DFT results

We ran r²SCAN+D3(BJ)-ATM+SOC on Ba4TeSe3 in R-3m, No. 166 and found that its volume per atom is 37.9 Å³ per atom.
When B20 RuGe is calculated with PBEsol, the volume per atom is 14.1 Å³ per atom.
When SrNbNO2 in I4cm is calculated with r²SCAN0, the volume per atom is 13.2 Å³ per atom.
We ran r²SCAN+D3(BJ) on SrCuInSe3 in P21/m and found that its volume per atom is 24.1 Å³ per atom.
When GaNi2Pd in P4/mmm, No. 123 is calculated with PET-OMat-S (machine-learned potential), the volume per atom is 12.7 Å³ per atom.
When GaIn3N3Sb in Cm, No. 8 is calculated with SevenNet-0 (machine-learned potential), the volume per atom is 19.6 Å³ per atom.
When Cu2SnCl6 in R3 (-3% biaxial strain in the (0001) plane) is calculated with r²SCAN+D3(BJ), the volume per atom is 21.9 Å³ per atom.
When Ti3RuZn2 in P4/mmm is calculated with HSE06, the volume per atom is 14.9 Å³ per atom.
When GaCuPd4As in P4/mmm, No. 123 is calculated with HISS+SOC, the volume per atom is 15.0 Å³ per atom.
When MgLa2Y in P4mm is calculated with PBEsol+U, the volume per atom is 30.7 Å³ per atom.
We ran PBEsol on Zn3AuCdRh in I4/mmm, No. 139 and found that its volume per atom is 15.1 Å³ per atom.
When Rb2ZnGeSe4 in I-42m is calculated with r2SCAN, the volume per atom is 28.5 Å³ per atom.
We ran r2SCAN on Ag3Cu3O2 in P1, No. 1 and found that its volume per atom is 13.0 Å³ per atom.
We ran PBEsol on GaAl2As2Sb in Imm2 and found that its volume per atom is 24.8 Å³ per atom.
When CdCu2SiSe4 in Pmn2_1, No. 31 is calculated with r2SCAN, the volume per atom is 22.4 Å³ per atom.
When Mg3NSb in Pm-3m (at 4 GPa) is calculated with PBEsol, the volume per atom is 15.6 Å³ per atom.
When Ta8Si3C in P-3m1 is calculated with r²SCAN+SOC, the volume per atom is 16.7 Å³ per atom.
When ZrK2ClI3Br2 in Cm, No. 8 is calculated with PBE0 (remark: doubtful: this method may have relaxed the cell to another structure than the given one), the volume per atom is 40.2 Å³ per atom.
We ran HSE06 on chalcopyrite-type ZGP (+0.5% equibiaxial strain in (110)) and found that its volume per atom is 20.3 Å³ per atom. Experimentally, unstrained ZnGeP2 (I-42d) has a volume of 20.05 Å³/atom (diffraction).
When KSbTe2 in P4mm is calculated with PET-OMat-S+D3(BJ) (machine-learned potential), the volume per atom is 37.7 Å³ per atom.
We ran PET-OMAD-S (machine-learned potential) on MoTaAs2 in Imm2, No. 44 and found that its volume per atom is 16.4 Å³ per atom.
When GaRh7 in Fm-3m, No. 225 is calculated with r²SCAN+rVV10, the volume per atom is 13.6 Å³ per atom.
When BaAuNiAs2 in I-4m2 is calculated with PBEsol, the volume per atom is 20.8 Å³ per atom.
We ran HSE06 on Ga2Fe2YC in P4/mmm, No. 123 and found that its volume per atom is 13.3 Å³ per atom.
When PdWTi2 in Immm, No. 71 is calculated with r²SCAN+rVV10, the volume per atom is 15.3 Å³ per atom.
We ran r2SCAN on Cr4N in Cmmm, No. 65 (at 5 GPa) and found that its volume per atom is 10.1 Å³ per atom.
We ran rev-vdW-DF2 on RhYTe in F-43m, No. 216 and found that its volume per atom is 23.3 Å³ per atom.
We ran r2SCAN on MoVP2 in Pmc2_1, No. 26 and found that its volume per atom is 13.9 Å³ per atom.
When Ga2InP2Sb in Cm, No. 8 is calculated with HSE06, the volume per atom is 24.9 Å³ per atom.
When InTi4GeC2 in P-6m2, No. 187 is calculated with PBEsol, the volume per atom is 13.8 Å³ per atom.
We ran HSEsol on Mo4NbZr in P-3m1, No. 164 and found that its volume per atom is 16.3 Å³ per atom.
When Al2InSe3 in C2/m, No. 12 is calculated with r²SCAN+rVV10, the volume per atom is 26.7 Å³ per atom.